First-principles data

Q: What does DFT (PBE) give for TaRuAs (F-43m)?
A: The theoretical least direct gap is 0.82 eV.

Task: estimate the r2SCAN meta-GGA result for radium lead iron oxide (Ra2PbFeO6) (No. 107).
Answer: theoretical least direct gap 0.14 eV

Q: What does HSE06 hybrid DFT give for barium magnesium fluoride (BaMg2F6) (No. 123)?
A: The theoretical least direct gap is 9.53 eV.

Task: estimate the HSEsol result for Au6TeS2 (No. 134).
Answer: theoretical least direct gap 2.98 eV, theoretical band gap with spin-orbit coupling 2.62 eV, density 9.40 g/cm³ and energy above competing phases 54 meV/atom

Q: What does HSE06 hybrid DFT give for barium cadmium hafnium selenide (BaCdHf2Se6) (No. 162)?
A: The theoretical least direct gap is 2.13 eV.

Q: What does r2SCAN+U give for potassium thallium chromium fluoride (KTl2CrF6) (No. 225)?
A: The theoretical least direct gap is 3.32 eV.

Task: estimate the r2SCAN meta-GGA result for vanadia (No. 80) (spin polarization neglected).
Answer: theoretical least direct gap 3.37 eV
In the lab, V2O5 (Pmmn) shows a smallest direct gap of 2.3 eV (powder, diffuse reflectance).

Task: estimate the r2SCAN meta-GGA result for lithium beryllium indium fluoride (Li3Be2In2F13) (No. 149).
Answer: theoretical least direct gap 6.49 eV

Q: What does HSE06 hybrid DFT give for Li3Y2As2P (R3m)?
A: The theoretical least direct gap is 1.37 eV.

Q: What does HSE06 hybrid DFT give for francium titanium fluoride (Fr2TiF6) (No. 186)?
A: The theoretical least direct gap is 7.35 eV, the density is 5.18 g/cm³ and the energy above competing phases is -66 meV/atom.

Task: estimate the r2SCAN+U result for CaFe2O4 (P21/m).
Answer: theoretical least direct gap 1.55 eV
As measured, CaFe2O4 (orthorhombic, Pnma) has a band gap of 1.9 eV.

Q: What does HSE06 hybrid DFT give for silver cobalt sulfide (AgCoS2) (No. 166)?
A: The theoretical least direct gap is 2.48 eV.

Q: What does r2SCAN+rVV10 give for rubidium copper phosphide (Rb5CuP2) (No. 166)?
A: The theoretical least direct gap is 1.50 eV.

Task: estimate the r2SCAN+rVV10 result for Na2Fe2OS2 (No. 139).
Answer: theoretical least direct gap 0.62 eV

Task: estimate the HSE06 hybrid DFT result for ordered Ta0.5Nb0.5SBr (No. 8).
Answer: theoretical least direct gap 1.12 eV

Q: What does r2SCAN meta-GGA give for ordered Cs0.5Rb0.5I (No. 166)?
A: The theoretical least direct gap is 4.44 eV.

Q: What does HSEsol give for YBS3 (No. 33)?
A: The theoretical least direct gap is 3.27 eV, the density is 3.51 g/cm³ and the energy above competing phases is 20 meV/atom.

Task: estimate the r2SCAN+rVV10 result for bismuth aluminum selenide (BiAl4Se5) (No. 1).
Answer: theoretical least direct gap 1.47 eV

Task: estimate the HSE06 hybrid DFT result for Sn3Ge2Sb2Te8 (No. 164).
Answer: theoretical least direct gap 0.53 eV

Q: What does HSEsol give for thallium niobium selenide (Tl3NbSe4) (No. 217)?
A: The theoretical least direct gap is 2.55 eV, the density is 7.11 g/cm³ and the energy above competing phases is 0 meV/atom.

Task: estimate the r2SCAN meta-GGA result for lithium dysprosium sulfide (Li5DyS4) (No. 166) (remark: 4f levels left out).
Answer: theoretical least direct gap 3.57 eV

Q: What does r2SCAN+rVV10 give for RbZnPS4 (I-4)?
A: The theoretical least direct gap is 3.15 eV.

Task: estimate the HSE06 hybrid DFT result for PaO2Br (No. 63).
Answer: theoretical least direct gap 3.89 eV

Q: What does HSE06 hybrid DFT give for SrZrSe2S (Pnma)?
A: The theoretical least direct gap is 1.14 eV.

Task: estimate the r2SCANh result for Co2P3O10 (No. 11).
Answer: theoretical least direct gap 0.92 eV and density 3.65 g/cm³

Task: estimate the HSE06 hybrid DFT result for NaB2CN (Pmmn).
Answer: theoretical least direct gap 2.05 eV

Q: What does HSE06 hybrid DFT give for ordered Mg0.5Cd0.5S (No. 33)?
A: The theoretical least direct gap is 3.37 eV.

Q: What does HSE06 hybrid DFT give for KAc(SO4)2 (No. 111)?
A: The theoretical least direct gap is 7.13 eV.

Q: What does r2SCAN+rVV10 give for ordered PBr0.5Cl3.5 (No. 8)?
A: The theoretical least direct gap is 2.65 eV.

Task: estimate the HSE06 hybrid DFT result for thallium gold selenide (TlAu3Se2) (No. 164).
Answer: theoretical least direct gap 1.72 eV, density 9.01 g/cm³ and energy above competing phases 26 meV/atom

Task: estimate the HSE06 hybrid DFT result for lithium aluminum sulfate (No. 5).
Answer: theoretical least direct gap 7.86 eV

Task: estimate the r2SCAN+U result for CoSi(BO3)2 (No. 148).
Answer: theoretical least direct gap 3.86 eV